{"formula": "spinel CdGa2O4", "sg": "Fd-3m", "case": "neutral Cd-on-Ga antisite, 28-atom cell", "xc": "r²SCAN", "calculated widest band gap in the vicinity of the Fermi level [eV]": 1.611, "calculated E_LUMO − E_HOMO [eV]": 0.000, "lab value": "undoped CdGa2O4 (Fd-3m): band gap 3.5 eV (powder, diffuse reflectance)"}
{"formula": "low cristobalite (silicon(IV) oxide)", "case": "neutral O_i, 24-atom cell", "xc": "r²SCAN", "calculated widest band gap in the vicinity of the Fermi level [eV]": 5.287, "calculated E_LUMO − E_HOMO [eV]": 5.287, "lab value": "undoped SiO2 (quartz, P3121): band gap 9.0 eV (approximate)"}
{"formula": "Bi2OS2", "case": "free-standing 2D crystal", "xc": "PBEsol", "calculated widest band gap in the vicinity of the Fermi level [eV]": 0.834, "calculated E_LUMO − E_HOMO [eV]": 0.834}
{"formula": "CSi2O6", "sg": "C2", "case": "neutral Vac_Si, 36-atom cell", "xc": "PBEsol", "calculated widest band gap in the vicinity of the Fermi level [eV]": 4.894, "calculated E_LUMO − E_HOMO [eV]": 0.078}